Computed values

r2SCAN+D3(BJ) predicts that CH4N2S in P4/nmm has a bulk modulus K of 23 GPa.
hybrid DFT (HSE06) gives tetragonal Al2LuPd5 in I4/mmm (on the lattice of NpPd5Al2) a DOS within ~0.2 eV of E_F of 0.219 states/eV per atom.
DFT (r2SCAN) predicts that cubic CsNa2P in Fm-3m has a m_e* of 0.35 m_0.
DFT-LDA gives Hf3Pt2NiAl3 in P-62m (+2.4% uniaxial strain along [0001]) a DOS within ~0.2 eV of E_F of 0.363 states/eV per atom, an energy relative to the unstrained structure of 3.173 meV per atom and a uniaxial stress (tension positive) of 1.646 GPa.
r2SCAN+rVV10 predicts that triclinic Au2H8Sn in P-1 (+1.6% uniaxial strain along [100]) (remark: doubtful: the average over energy may be far from the value at the Fermi level itself, and can even change the other way) has a DOS within ~0.4 eV of E_F of 0.035 states/eV per atom.
PET-MAD-S 1.6 (machine-learned potential) gives GaAlP2 in P3m1 (+2% biaxial strain in the (0001) plane) a cell volume per atom of 21.1 Å3/atom.
DFT (PBEsol) predicts that rhombohedral In3La4 in R-3 has a bulk modulus K of 49 GPa.
hybrid DFT (HSE06) predicts that rhombohedral H6RhSr in R-3m has a calculated E_gap of 0.00 eV.
HSE12s predicts that monoclinic MnSe4Si in C2/m (+1% biaxial strain in the (100) plane, other dimensions held) has a calculated E_gap of 0.00 eV.
MACE-MPA-0 (machine-learned potential) predicts that orthorhombic Cu2FeGeSe4 in Pmn21 (remark: not the ground state) has a cell volume per atom of 22.3 Å3/atom.
DFT-LDA predicts that monoclinic Al2O7Si2 in P21/c (remark: doubtful) has an orientationally averaged effective hole mass (harmonic average) of 2.982 m_0.
PET-MAD-S 1.6+D3(BJ) (machine-learned potential) predicts that orthorhombic Li2O in Pnma (+1.5% uniaxial strain along [001], other dimensions held) has an energy relative to the unstrained structure of 0.865 meV per atom and a uniaxial stress (tension positive) of 2.445 GPa.
MACE-MPA-0 (machine-learned potential) predicts that rhombohedral Al4As4Ga3Sb3 in R3m has a modulus of rigidity (Hill average) of 28.25 GPa, an E_VRH of 73.13 GPa, an elastic stiffness coefficient c11 of 104.0 GPa, an elastic stiffness coefficient c12 of 40.68 GPa, an elastic stiffness coefficient c13 of 32.64 GPa and an elastic stiffness coefficient c33 of 113.3 GPa.
DFT-LDA gives CuCd2InS4 in Cm a cell volume per atom of 22.1 Å3/atom.
hybrid DFT (HSE06) gives orthorhombic N2OTaY in Fmmm an enthalpy of formation of -2.03 eV atom⁻¹.
DFT (PBEsol) predicts that Fe3Rh2 in P4/mmm has a crystallographic density D_x of 9.772 g cm⁻³, a ⟨d_NN⟩ of 2.532 angstrom, an a-axis length of 2.930 angstrom, a cell length c of 14.78 angstrom and an avg. NN distance at the Rh site (12 neighbors) of 2.684 angstrom.
rev-vdW-DF2 predicts that trigonal S8TiVZr2 in P-3m1 has an enthalpy of formation of -1.42 eV atom⁻¹.
MACE-MPA-0 (machine-learned potential) predicts that rhombohedral OTi3 in R32 has an enthalpy of formation of -1.43 eV atom⁻¹.
TM predicts that trigonal NaO9Rb2Ta3 in P-3m1 has a calculated smallest direct gap of 2.392 eV.
WC gives rhombohedral BaGe2O6Zn in R-3 (on the lattice of SrZnGe2O6) an orientationally averaged effective hole mass (harmonic average) of 1.681 m_0.
DFT (r2SCAN) gives orthorhombic B4Co2Fe in Immm an enthalpy of formation of -0.17 eV atom⁻¹.
DFT (PBEsol) predicts that orthorhombic FeLaO3 in Imma has a DOS within ~0.2 eV of E_F of 0.523 states/eV per atom, a spin polarization near the Fermi level of -61.02 % and a largest local magnetic moment (spin contribution) of 2.456 Bohr magnetons. Experimentally, FeLaO3 (orthorhombic perovskite, Pnma) has an ordered moment of 4.6 μB (for Fe).
DFT (r2SCAN) predicts that HfZrNi2Au in Cmmm (+1% biaxial strain in the (001) plane) has a d_max from Hf to its first coordination shell of 2.659 angstrom and an ε_zz (z normal to the (001) plane) of -1.035 %.
rSCAN predicts that monoclinic Cd3PbS2Te2 in Pm (remark: doubtful: it includes the strain energy of another functional's geometry) has an enthalpy of formation of -0.50 eV atom⁻¹.